Calculated properties

Within GGA-PBEsol, trigonal BrPb2Sb (P3m1, no. 156) (same cell size and shape as Pb2SbI) (remark: without LO-TO splitting) is found to have a top optical phonon of 117 cm⁻¹.
Within r²SCAN, trigonal Au3NaSe2 (P-3m1, no. 164) (remark: without LO-TO splitting) is found to have a top optical phonon of 241 cm⁻¹.
Within GGA-PBEsol, zinc-blende HgSe (F-43m, no. 216) (under an applied pressure of 0.5 GPa) (remark: without LO-TO splitting) is found to have a top optical phonon of 127 cm⁻¹. In the lab, HgSe (F-43m) at ambient pressure shows a highest zone-centre phonon of 133 cm⁻¹ (90 K, Raman scattering).
Within DFT-LDA, rock-salt SnSe (Fm-3m) (+1.6% biaxial strain in the (001) plane) (remark: without LO-TO splitting) is found to have a top optical phonon of 40 cm⁻¹.
Within SevenNet-l3i5 (machine-learned potential), tetragonal CuHf2InO6 (P4/mmm, no. 123) (remark: without LO-TO splitting) is found to have a top optical phonon of 753 cm⁻¹.
B2 NiMn (Pm-3m) (+2% biaxial strain in the (001) plane, other dimensions held) was studied in PET-OMat-S (machine-learned potential) (remark: without LO-TO splitting), where its top optical phonon equals 226 cm⁻¹.
Within GGA-PBE, HfZrO4 (P-4m2) (-1.5% uniaxial strain along [001]) (remark: without LO-TO splitting) is found to have a top optical phonon of 646 cm⁻¹.
A sheet of Bi2Te3 (+2.25% biaxial strain in its plane) was studied in GGA-PBE (remark: without LO-TO splitting), where its top optical phonon equals 134 cm⁻¹.
Within MACE-MPA-0 (machine-learned potential), cubic ordered Si0.5Ge0.5O2 (F-43m, no. 216) (remark: without LO-TO splitting) is found to have a top optical phonon of 1115 cm⁻¹.
Within PBE+D3(BJ), Mg2SSe (P3m1) (remark: without LO-TO splitting) is found to have a top optical phonon of 382 cm⁻¹.
CaTiO3 (P4mm) was studied in GGA-PBE (remark: without LO-TO splitting), where its top optical phonon equals 715 cm⁻¹.
Within GGA-PBEsol, KYO2 (R-3m) (remark: without LO-TO splitting) is found to have a top optical phonon of 470 cm⁻¹.